Sn2Si3Ge5 (R3m) by r²SCANh (remark: doubtful: the step to a band edge, which was taken from another method's bands, may not hold here) => theoretical band-gap energy 0.28 eV
potassium copper fluoride (K₂CuF₄) (#139) by LDA (remark: not the ground state) => theoretical band-gap energy 0.00 eV
zirconium molybdenum nitride (ZrMoN₂) (#187), +1.5% biaxial strain in the (0001) plane, other dimensions held by GGA-PBE => theoretical band-gap energy 0.00 eV
AuAg9InGe (Pm) by r²SCAN => theoretical band-gap energy 0.00 eV
HfGeSi₂O₈ (#71), on the lattice of HfSnSi2O8 by r²SCAN => theoretical band-gap energy 2.59 eV
lanthanum yttrium aluminum oxide (LaYAl₂O₆) (#121), -0.8% biaxial strain in the (001) plane by GGA-PBEsol => theoretical band-gap energy 3.53 eV
C (#166), -1% biaxial strain in the (0001) plane by HSE => theoretical band-gap energy 0.00 eV [experiment: unstrained C (phase not stated): band gap = 5.5 eV (indirect)]
tungsten molybdenum nitride (WMo₃N₄) (#187), +1% uniaxial strain along [1-100] by LDA => theoretical band-gap energy 0.00 eV
Si₂CGe (#115), +1% biaxial strain in the (001) plane by GGA-PBE => theoretical band-gap energy 0.00 eV
Li2RhAl (F-43m), +3.6% uniaxial strain along [110] by GGA-PBE => theoretical band-gap energy 0.00 eV
Ti3Nb2C2N3 (Imm2), -1.5% biaxial strain in the (001) plane by r²SCAN => theoretical band-gap energy 0.00 eV
lithium gallium oxide (LiGaO₂) (#123), -0.8% uniaxial strain along [001] by HSE06@PBE => theoretical band-gap energy 3.39 eV [experiment: unstrained LiGaO2 (Pna21): band gap = 5.6 eV (powder, optical band gap)]
indium gallium zinc oxide (InGaZnO₄) (#160), +0.75% biaxial strain in the (0001) plane by r²SCAN => theoretical band-gap energy 1.76 eV [experiment: unstrained InGaZnO4 (R-3m): band gap = 3.5 eV (single crystal)]
In₂GaP₂Sb (#156) by PBE+SOC (remark: doubtful: so small a gap may close between the k-points) => theoretical band-gap energy 0.02 eV
cesium mercury telluride (Cs₂HgTe₂) (#55), on the lattice of Cs2HgSe2 by PBE+D3(BJ) => theoretical band-gap energy 1.76 eV
magnesium zinc telluride (MgZn₂Te₃) (#8), +2% uniaxial strain along [100] by GLLB-SC => theoretical band-gap energy 2.07 eV
cadmium tin oxide (CdSn₂O₃) (#12), -1.2% uniaxial strain along [010] by LDA => theoretical band-gap energy 1.02 eV
In₃AlP₂As₂ (#8), +2% biaxial strain in the (001) plane by GW (G₀W₀@PBE) => theoretical band-gap energy 0.98 eV
Sn2GeSi (Pmm2), -0.75% biaxial strain in the (001) plane by GGA-PBEsol => theoretical band-gap energy 0.00 eV
Al3B3N4As2 (P3m1), at 1.5 GPa by LDA => theoretical band-gap energy 0.00 eV
face-centered cubic Pd, -2% biaxial strain in the (001) plane by LDA => theoretical band-gap energy 0.00 eV [experiment: unstrained Pd (Fm-3m): band gap = 0 eV (a metal, no gap)]
SiC (#166) by HSE => theoretical band-gap energy 1.24 eV [experiment: SiC (8-layer polytype, P63mc): band gap = 2.8 eV (optical)]
Pb₃S₂Se (#164), +1.5% uniaxial strain along [11-20], other dimensions held by WC => theoretical band-gap energy 0.17 eV
hafnium platinum selenide (HfPtSe₄) (#10), +2% biaxial strain in the (100) plane by GGA-PBE (remark: doubtful: so small a gap may close between the k-points) => theoretical band-gap energy 0.05 eV
barium calcium tungsten sulfide (Ba₂CaWS₆) (#87), +1% biaxial strain in the (100) plane by vdW-DF2 => theoretical band-gap energy 0.36 eV
C3Si2 (R3m) by HSEsol => theoretical band-gap energy 1.08 eV
strontium titanium tin oxide (Sr₂TiSnO₆) (#123) by PBEsol0 => theoretical band-gap energy 4.12 eV
lead bismuth vanadium oxide (Pb₂BiVO₆) (#123), at 4 GPa by GGA-PBEsol (remark: not the ground state) => theoretical band-gap energy 0.00 eV
hafnium phosphide (Hf₂P) (#189), -1.5% biaxial strain in the (0001) plane by PW91 => theoretical band-gap energy 0.00 eV
lithium lead niobium oxide (Li₂PbNb₂O₇) (#139) by HSE06@PBE => theoretical band-gap energy 3.28 eV
gallium titanium tantalum oxide (GaTiTaO₆) (#102), at 7.5 GPa by r²SCAN0 => theoretical band-gap energy 4.59 eV
Fe₄Pt intermetallic (#139) by LDA => theoretical band-gap energy 0.00 eV